First-principles data

ZrNi2Si2 (I4/mmm), at 5 GPa | DFT (PBEsol) | density of states within about 0.2 eV of the Fermi level: 0.582 states/eV per atom | shear modulus (Hill average): 94.86 GPa | Young's modulus (Hill average): 246.8 GPa | elastic constant C11: 301.8 GPa | elastic constant C12: 133.1 GPa | elastic constant C13: 169.3 GPa
SnVO4 (Cmmm) | HSE06 hybrid DFT | largest spin moment on one atom: 0.876 μB
HgZnO2 (R-3m) | PET-OMAD-S+D3(BJ) (machine-learned potential) | volume: 13 Å³/atom
SrKSb (P4/nmm) | HSE06 hybrid DFT | onset of strong absorption (10 per μm): 2.395 eV | reflectance at 589 nm: 25.49 % | refractive index at 589 nm: 3.030 | extinction coefficient at 589 nm: 0.158 | refractive index at 193 nm: 0.742 | extinction coefficient at 193 nm: 1.350
BiScKCsTe4 (P2/m) | r2SCAN meta-GGA | static permittivity: 21
ScLuTe2BrCl (Pmm2) | rVV10 | volume: 32 Å³/atom
MgHgZnCdTe4 (Cm), -2% biaxial strain in the (010) plane | HSE06 hybrid DFT | lattice constant a: 16.51 Å | lattice constant b: 4.631 Å | lattice constant c: 7.727 Å | density: 5.805 g/cm³ | mean distance to the nearest neighbour: 2.726 Å | shortest distance from Cd to its first shell of neighbours: 2.800 Å
strontium orthoplumbate (P21/m) | HSE06 hybrid DFT | theoretical smallest direct gap: 3.199 eV; vs measured: Sr2PbO4 (Pbam): optical gap = 1.75 eV (roughly, at room temperature, by diffuse reflectance, on a powder)
tetragonal silicon(IV) sulfide, -0.8% isotropic strain within the (100) plane | MACE-MPA-0 (machine-learned potential) | energy relative to the unstrained cell: 0.658 meV/atom | mean in-plane stress, positive in tension: -0.578 GPa
Lu2Ba3O7 (I4/mmm) | MACE-MPA-0 (machine-learned potential) | energy of formation: -2.9 eV/atom
Mn2ZrO6 (P-31m), under an applied pressure of 2.5 GPa | HSE06 hybrid DFT (remark: not the ground state) | net moment: 0.7 μB/atom
WNb2CN2 (Amm2), applied [010]–[001] shear of +1.5% | PET-OMat-S (machine-learned potential) (remark: without LO-TO splitting) | top optical phonon: 635 cm-1
TiSiC2 (P-4m2), uniaxial [001] strain of -2% | r2SCAN meta-GGA | lowest optical phonon at the zone centre (negative if imaginary): 156.3 cm⁻¹
Zr2NiGa3 (R-3m) | SevenNet-0 (machine-learned potential) | highest zone-centre vibration of the computed cell: 279.9 cm⁻¹
alpha-germanium(II) telluride, uniaxial [1-100] strain of +1% | HSE06 hybrid DFT | volume: 28 Å³/atom; vs measured: unstrained GeTe (Fm-3m): volume = 27.27 Å³/atom (diffraction)
RhScAl2S6 (R-3) | DFT (PBEsol) | mean electron mass: 1.12 m_e
SnHf2Se6 (P-3m1) | LDA (VWN) | theoretical smallest direct gap: 0.940 eV
ditantalum pentoxide (Pmmn), +4.5% biaxial (001) strain at constant perpendicular cell length | SevenNet-l3i5+D3(BJ) (machine-learned potential) | energy relative to the unstrained cell: 87.14 meV/atom | mean in-plane stress, positive in tension: 19.80 GPa
Cs2SiH6 (Fm-3m) | rSCAN | hole mass (harmonic mean over directions): 1.843 m_e
Sc4PSb3 (Cmmm) | DFT (PBEsol) | density of states within about 0.2 eV of the Fermi level: 0.200 states/eV per atom | shear modulus (Hill average): 41.59 GPa | Young's modulus (Hill average): 106.1 GPa | Poisson's ratio (Hill average): 0.276 | longitudinal speed of sound in a polycrystal: 5.057 km/s | transverse speed of sound in a polycrystal: 2.814 km/s
thallium thiogallate (I4/mcm) | DFT (PBEsol) | bulk modulus: 31 GPa
TiZrHfSe6 (P312), under an applied pressure of 2 GPa | vdW-DF-cx | density of states within about 0.2 eV of the Fermi level: 0.215 states/eV per atom
AcZn2PN4 (I-42m) | HSE06 hybrid DFT | theoretical band gap: 2.7 eV
Ag2ZnSnTe4 (I-4) | HSE06 hybrid DFT | mean electron mass: 0.09 m_e